First-principles data

InCrTeO6 [P-31c] by r2SCAN+U → site magnetic moment (max.) 2.41 μB, saturation magnetic polarisation J<sub>s</sub> 0.00 T, lowest energy among non-FM spin configurations, referenced to FM -6 meV per magnetic atom
As1 Co1 V1 [Pnma, orthorhombic] by r2SCAN → site magnetic moment (max.) 1.70 μB, saturation magnetic polarisation J<sub>s</sub> 0.00 T
RbNaBa5Sc4Sn4 [I4mm] by r2SCAN+rVV10 (remark: the magnetic order is undecided) → site magnetic moment (max.) 0.37 μB, saturation magnetic polarisation J<sub>s</sub> 0.00 T, abs((N_↑ − N_↓)/(N_↑ + N_↓)) at E<sub>F</sub> 0.00 %, lowest energy among non-FM spin configurations, referenced to FM -1 meV per magnetic atom
La2 Ru2 Sn1 Te1 Zr3 [P4/nmm, tetragonal] by r2SCAN (remark: the magnetic order is undecided) → site magnetic moment (max.) 0.26 μB, saturation magnetic polarisation J<sub>s</sub> 0.00 T, abs((N_↑ − N_↓)/(N_↑ + N_↓)) at E<sub>F</sub> 0.00 %, lowest energy among non-FM spin configurations, referenced to FM -4 meV per magnetic atom
Br6 Na1 Rb2 Ru1 [I4/m, tetragonal] by r2SCAN+rVV10 (remark: the magnetic order is undecided) → site magnetic moment (max.) 0.78 μB, saturation magnetic polarisation J<sub>s</sub> 0.00 T, lowest energy among non-FM spin configurations, referenced to FM 0.0 meV per magnetic atom
LiAg24Ca7F48 [Cm] by r2SCAN (remark: the magnetic order is undecided) → site magnetic moment (max.) 0.52 μB, saturation magnetic polarisation J<sub>s</sub> 0.01 T, lowest energy among non-FM spin configurations, referenced to FM -2 meV per magnetic atom
Al1 Sc1 [Pm-3m, cubic] by r2SCAN (remark: the magnetic order is undecided) → site magnetic moment (max.) 0.65 μB, saturation magnetic polarisation J<sub>s</sub> 0.03 T, abs((N_↑ − N_↓)/(N_↑ + N_↓)) at E<sub>F</sub> 2 %
V2SiO4 [Pmma] by r2SCAN → site magnetic moment (max.) 2.09 μB, saturation magnetic polarisation J<sub>s</sub> 0.00 T, lowest energy among non-FM spin configurations, referenced to FM -339.1 meV per magnetic atom
Al4 Cr5 Se12 [P2/m, monoclinic] by r2SCAN+rVV10 (remark: the magnetic order is undecided) → site magnetic moment (max.) 3.55 μB, saturation magnetic polarisation J<sub>s</sub> 0.45 T, abs((N_↑ − N_↓)/(N_↑ + N_↓)) at E<sub>F</sub> 100 %, lowest energy among non-FM spin configurations, referenced to FM 0.0 meV per magnetic atom
Co1 Ga1 Hf1 [P-62m, hexagonal] by r2SCAN (remark: the magnetic order is undecided) → site magnetic moment (max.) 0.90 μB, saturation magnetic polarisation J<sub>s</sub> 0.07 T, abs((N_↑ − N_↓)/(N_↑ + N_↓)) at E<sub>F</sub> 0.00 %, lowest energy among non-FM spin configurations, referenced to FM -19 meV per magnetic atom
Ca27Mn4SnO32 [Cmmm] by r2SCAN+U → site magnetic moment (max.) 4.39 μB, saturation magnetic polarisation J<sub>s</sub> 0.00 T, lowest energy among non-FM spin configurations, referenced to FM -1 meV per magnetic atom
Cr3Pt2N2 [P-3m1] by r2SCAN → site magnetic moment (max.) 2.15 μB, saturation magnetic polarisation J<sub>s</sub> 0.00 T, abs((N_↑ − N_↓)/(N_↑ + N_↓)) at E<sub>F</sub> 0.00 %, lowest energy among non-FM spin configurations, referenced to FM -368 meV per magnetic atom
In2 Ni2 O12 Rh2 Sn1 Zn1 [R3, rhombohedral] by r2SCAN → site magnetic moment (max.) 1.50 μB, saturation magnetic polarisation J<sub>s</sub> 0.11 T, abs((N_↑ − N_↓)/(N_↑ + N_↓)) at E<sub>F</sub> 100 %, lowest energy among non-FM spin configurations, referenced to FM 15 meV per magnetic atom
Ba8 O48 Ta14 Tc1 W1 [C2, monoclinic] by r2SCAN (remark: the magnetic order is undecided) → site magnetic moment (max.) 1.70 μB, saturation magnetic polarisation J<sub>s</sub> 0.03 T, lowest energy among non-FM spin configurations, referenced to FM 0.0 meV per magnetic atom
Co1 S2 [P4<sub>2</sub>/nmc, tetragonal] by r2SCAN+rVV10 → site magnetic moment (max.) 1.42 μB, saturation magnetic polarisation J<sub>s</sub> 0.00 T, abs((N_↑ − N_↓)/(N_↑ + N_↓)) at E<sub>F</sub> 0.00 %, lowest energy among non-FM spin configurations, referenced to FM -34 meV per magnetic atom [measured: Co1 S2 (Pa-3): ordered moment = 0.85 μB (for Co, neutron diffraction), saturation moment per atom = 0.28 μB (bulk, printed per Co atom)]
TiVO4 [C2/m] by r2SCAN+U+rVV10 (remark: the magnetic order is undecided) → site magnetic moment (max.) 0.72 μB, saturation magnetic polarisation J<sub>s</sub> 0.17 T, lowest energy among non-FM spin configurations, referenced to FM 0.0 meV per magnetic atom
Fe4 Ga1 Sb1 [P-62m, hexagonal] by r2SCAN → site magnetic moment (max.) 2.71 μB, saturation magnetic polarisation J<sub>s</sub> 1.20 T, abs((N_↑ − N_↓)/(N_↑ + N_↓)) at E<sub>F</sub> 49 %, lowest energy among non-FM spin configurations, referenced to FM 25 meV per magnetic atom
Co3 Ga4 Ni4 Zn1 [P-3m1, trigonal] by r2SCAN (remark: the magnetic order is undecided) → site magnetic moment (max.) 2.10 μB, saturation magnetic polarisation J<sub>s</sub> 0.00 T, abs((N_↑ − N_↓)/(N_↑ + N_↓)) at E<sub>F</sub> 0.00 %, lowest energy among non-FM spin configurations, referenced to FM -1 meV per magnetic atom
Tm2V2O7 [Fd-3m] by HSE06 (remark: 4f moments left out) → site magnetic moment (max.) 0.82 μB, saturation magnetic polarisation J<sub>s</sub> 0.19 T, lowest energy among non-FM spin configurations, referenced to FM 5 meV per magnetic atom
Al3 Co2 H1 Y3 [Amm2, orthorhombic] by r2SCAN+rVV10 → site magnetic moment (max.) 1.50 μB, saturation magnetic polarisation J<sub>s</sub> 0.14 T, abs((N_↑ − N_↓)/(N_↑ + N_↓)) at E<sub>F</sub> 2 %, lowest energy among non-FM spin configurations, referenced to FM 63 meV per magnetic atom
inverse spinel CoGa<sub>2</sub>O<sub>4</sub> [Imma, orthorhombic] by HSE06 → site magnetic moment (max.) 2.60 μB, saturation magnetic polarisation J<sub>s</sub> 0.00 T, lowest energy among non-FM spin configurations, referenced to FM -6 meV per magnetic atom
Mn2 Ni11 O13 [P-1, triclinic] by r2SCAN+U → site magnetic moment (max.) 4.14 μB, lowest energy among non-FM spin configurations, referenced to FM -98 meV per magnetic atom
PrNiF6 [P-1] by r2SCAN+U (remark: 4f moments left out) → site magnetic moment (max.) 0.92 μB, saturation magnetic polarisation J<sub>s</sub> 0.00 T, lowest energy among non-FM spin configurations, referenced to FM -1 meV per magnetic atom
Ti4Ge7TcF32 [Pm] by r2SCAN+U+rVV10 (remark: the magnetic order is undecided) → site magnetic moment (max.) 3.38 μB, saturation magnetic polarisation J<sub>s</sub> 0.09 T, lowest energy among non-FM spin configurations, referenced to FM 0.0 meV per magnetic atom